Calculated properties

At the r²SCAN level, Pd$_{5}$SnPb [P4/mmm, no. 123] (uniaxial ε_[001] = +1%, ε$_{⊥}$ = 0) shows an electronic density of states near the Fermi level (within about 0.2 eV) of 0.257 states/eV per atom, a strain energy per atom of 0.960 meV/atom and an applied uniaxial stress (σ > 0 for tension) of 1.720 GPa. At the r2SCAN+D3(BJ) level, In$_{2}$Ga$_{2}$Sb$_{3}$As [Pm, no. 6] shows a formation energy per atom of -0.2 eV/atom. According to optB88-vdW, Nb$_{2}$SiSTe [P3m1, no. 156] has a formation energy per atom of -0.6 eV/atom. According to HSE, CaSn$_{4}$Se$_{5}$ [R$\bar{3}$m, no. 166] (sheared by +2.4% between the [0001] and [11$\bar{2}$0] axes) has a mean nearest-neighbor separation of 2.971 angstrom, a shortest Ca nearest-neighbour distance of 2.951 angstrom and a maximum first-shell Ca–neighbour separation r$_{max}$ of 3.021 angstrom. According to PET-MAD-S 1.6 (machine-learned potential), Pb$_{2}$SiGe$_{2}$ [Cm, no. 8] has an atomic volume of 29 Å³/atom. At the GGA-PBEsol level, Y$_{2}$Au$_{4}$In$_{3}$ [P$\bar{3}$m1, no. 164] (cell parameters taken from Y$_{2}$Ni$_{4}$In$_{3}$) shows an electronic density of states near the Fermi level (within about 0.2 eV) of 0.317 states/eV per atom. According to PBE0, LiRhSe$_{2}$ [P$\bar{3}$m1, no. 164] (under 8 GPa) has a calculated E$_{gap}$ of 1.7 eV. According to r²SCAN, CdCo$_{3}$V$_{4}$O$_{12}$ [Im$\bar{3}$, no. 204] has an atomic volume of 10 Å³/atom. According to vdW-DF2, NaAlSiO$_{4}$ [I$\bar{4}$, no. 82] has an atomic volume of 14 Å³/atom. Measurements on NaAlSiO4 (P32) find a volume of 13.44 Å³/atom (300 K, diffraction). At the r²SCAN level, Lu2IrCrO8 [Cmmm] shows an atomic volume of 12 Å³/atom. At the SevenNet-0 (machine-learned potential) level, TaRu$_{2}$Ni$_{3}$Al$_{4}$ [P4mm, no. 99] shows a C$_{44}$ of 60.57 GPa, a Poisson's ratio (Voigt–Reuss–Hill average) of 0.382, a longitudinal wave velocity of the polycrystalline aggregate of 5.578 km s⁻¹, a transverse acoustic velocity v$_{T}$ in polycrystalline form of 2.437 km s⁻¹ and a Debye temperature derived from elastic moduli of 346.1 K. At the v2-sregTM level, BaMnSb [P4/nmm] (remark: not the ground state) shows an electronic density of states near the Fermi level (within about 0.2 eV) of 0.620 states/eV per atom, a spin polarization near the Fermi level of -82.62 % and a largest on-site spin moment of 3.737 Bohr magnetons.